ordered Ga$_{0.2}$Al$_{0.8}$Sb (space group Cm, monoclinic)
functional: OFR2
cell volume per atom: 28.9 Å³/atom

CuNiSb$_2$ (space group P-3m1, trigonal)
functional: r2SCAN meta-GGA
lattice constant a: 4.064 Å
c: 5.106 Å
ρ$_{calc}$: 8.318 g cm⁻³
mean nearest-neighbour distance: 2.583 Å
lab value: a = 4.051, c = 5.138 Å (diffraction)